silver gold mercury selenide (AgAu₃Hg₄Se₄) (space group P1̄)
functional: SOGGA
remark: doubtful: the gap is so narrow that the bands may be inverted
hole mass (harmonic mean over directions): 0.164 m_e

ZrNbCN (space group P4mm), substitutional Hf on the Nb site (next to 1 C and 5 N), 25% Hf
functional: r2SCAN meta-GGA
lattice constant a: 3.223 Å
lattice constant c: 18.29 Å
mean distance from the doped site to its 6 nearest neighbours: 2.274 Å
change in volume per atom: 0.992 %

mercury zinc telluride (HgZn₅Te₆) (space group P4̄m2), neutral Zn self-interstitial, 24-atom cell
functional: r2SCAN meta-GGA
largest shift of a host atom: 2.572 Å

ordered Cd₀.₄Zn₀.₆S (space group C2), substitutional Al on the Zn site (site 2 of 2), 1 in 9
functional: HSE06 hybrid DFT
calculated widest gap near the Fermi level: 2.629 eV
calculated gap between filled and empty levels: 0.000 eV

thallium indium iodide (Tl₃In₂I₅) (space group C2/m)
functional: HISS
remark: doubtful
hole mass (harmonic mean over directions): 0.383 m_e

potassium strontium bromide (KSrBr₃) (space group Cmcm), substitutional Se on the Br site (next to 2 K and 2 Sr), 1 in 18
functional: PBEsol+D3(BJ)
calculated widest gap near the Fermi level: 2.944 eV
calculated gap between filled and empty levels: 0.393 eV

LaYO3 (space group P6/mmm), (10-11) surface, 12.1 Å film
functional: HSE12
electron affinity: 1.08 eV

Pt-Pd-Ag-Al compound PtPdAgAl (space group P4mm)
functional: TASK
density of states within about 0.4 eV of the Fermi level: 0.240 states/eV per atom

La-Fe-Sn compound La₃Fe₂Sn₇ (space group P2/m), substitutional Y on the La site (next to 4 Fe and 10 Sn), 1 in 6
functional: r2SCAN meta-GGA
remark: doubtful: it includes the strain energy of another functional's geometry
substitution energy: 0.67 eV

scandium indium nitride (Sc₄In₃N₇) (space group Imm2), substitutional As on the N site (site 3 of 7), 1 in 14
functional: r2SCAN meta-GGA
substitution energy: 3.61 eV

Zr2N2O (space group Immm), V substituting for Zr, under +3% of biaxial strain in the (100) plane (on the ordered crystal's own axes), 25% V
functional: PBEsol+SOC
calculated widest gap near the Fermi level: 0.649 eV
calculated gap between filled and empty levels: 0.209 eV

V-Rh-Pt compound VRh₄Pt₄ (space group I4/mmm)
functional: r2SCAN meta-GGA
lattice constant a: 8.196 Å
lattice constant c: 3.821 Å
density: 16.08 g/cm³
mean distance to the nearest neighbour: 2.637 Å
shortest distance between two atoms: 2.606 Å

LiNi₂IO₆ (space group R3), neutral Ni vacancy defect (site 1 of 2), 40-atom cell
functional: r2SCAN meta-GGA
net spin moment of the cell: 0.000 μB
largest spin moment on one atom: 1.715 μB

SrCuSeF (space group P4/nmm)
functional: HSE06 hybrid DFT
calculated widest gap near the Fermi level: 2.446 eV
calculated gap between filled and empty levels: 2.446 eV
measured: SrCuSeF (P4/nmm): band gap 2.8 eV (film, UV-vis-NIR optical transmission)

Ba-Sr-Ca compound Ba₈Sr₂Ca (space group P1̄), neutral Ba vacancy defect (next to 7 Ba and 1 Sr), 33-atom cell
functional: r2SCAN meta-GGA
mean outward shift of the defect site's first shell of neighbours: -0.187 Å
largest shift of a host atom: 0.270 Å

MoVSeTe3 (space group C2/m)
functional: HSE06 hybrid DFT
calculated band gap: 0.00 eV